Calculated properties

Mg2ZrO4 [#74], uniaxial [010] strain of +3% by MACE-MPA-0 (machine-learned potential) → V/N 12 Å^3/atom
SnSiO4 [P-3m1] by PBE (remark: doubtful) → c-axis lattice parameter 9.916 angstrom, Sn-site bond length averaged over the 4 nearest neighbours 1.885 angstrom
CuSbSe2 [#160] by r²SCAN → V/N 26 Å^3/atom
cubic CaRuO3 by r²SCAN → theoretical energy band gap 0.0 eV [experiment: CaRuO3 (Pnma): band gap 0 eV (a metal, no gap)]
AuAg2Cu3 [#42] by MACE-MPA-0 (machine-learned potential) → min. optical phonon freq. at Γ (imag. as negative) -88.84 cm^-1
SiTe3S [#8] by rev-vdW-DF2 → formation energy 0.0 eV/atom
LiScS2 [#187] by PBEsol → Voigt–Reuss–Hill shear modulus 17.52 GPa, E_Hill 48.19 GPa
ordered CdS0.6Se0.4 [#8], under biaxial strain of +1.5% in the (001) plane by Stillinger-Weber (force field) → strain energy 4.001 meV per atom, average in-plane stress (tensile positive) 1.648 GPa
NaGaH4 [#137] by MACE-MPA-0 (machine-learned potential) → V/N 13 Å^3/atom [experiment: NaGaH4 (Cmcm): volume 13.32 Å³/atom (diffraction)]
Rb4CuAsBr3 [#187] by PET-OMat-S (machine-learned potential) → Voigt–Reuss–Hill shear modulus 3.48 GPa, E_Hill 9.52 GPa, elastic constant C11 13.23 GPa, elastic constant C12 9.77 GPa, elastic constant C13 3.57 GPa, elastic constant C33 61.91 GPa
half-Heusler TiCoSb, under 6 GPa pressure by PBEsol → electron band mass 1.99 m_e
TaW3S7Te [#8] by PBE+D3(BJ) → N(E) within ~0.4 eV of EF 0.252 states/eV per atom
MgCdHg2S4 [#25] by PBE → formation energy -0.6 eV/atom
Nb2V2CN3 [Imm2], -1.5% uniaxial strain along [001] by LDA+SOC → theoretical energy band gap 0.0 eV
SnSi5 [Imm2] by r²SCAN (remark: doubtful: it includes the strain energy of another functional's geometry) → formation energy 0.1 eV/atom
BaZrO3 [#221], at the lattice parameters of BaTiO3 by GW (G0W0@PBE) → theoretical Eg (direct) 4.971 eV [experiment: unstrained BaZrO3 (cubic perovskite, Pm-3m): smallest direct gap 4.86 eV (UV-visible transmittance)]
YScIn2N4 [#25] by GW (G0W0@PBE) → theoretical Eg (direct) 2.044 eV
dhcp Al by WC → N(E) within ~0.2 eV of EF 0.402 states/eV per atom
t-Se by PBE+D3 (remark: doubtful: it relaxed to a cell whose proportions differ from the given one's by over 8%; without LO-TO splitting) → top zone-centre optical mode 208 cm^-1 [experiment: highest zone-centre phonon 29.5 meV, or 238 cm⁻¹ (trigonal, A1 mode, Raman)]
ordered Ti0.5Zr0.5S2 [#164], (0001) plane strained biaxially by +2.4%, remaining dimensions unchanged by PBE+D3(BJ) (remark: doubtful: the gap is so narrow that the bands may be crossed or inverted) → theoretical energy band gap 0.1 eV
EuSnN2 [#156] by SevenNet-l3i5 (machine-learned potential) → formation energy -0.3 eV/atom
ordered In0.4Ga0.6Sb [#44] by r²SCAN → V/N 31 Å^3/atom
Ga3SbTe6 [#160] by rev-vdW-DF2 → N(E) within ~0.2 eV of EF 0.438 states/eV per atom
SrPbSn2Se6 [#123] by PBE → N(E) within ~0.2 eV of EF 0.421 states/eV per atom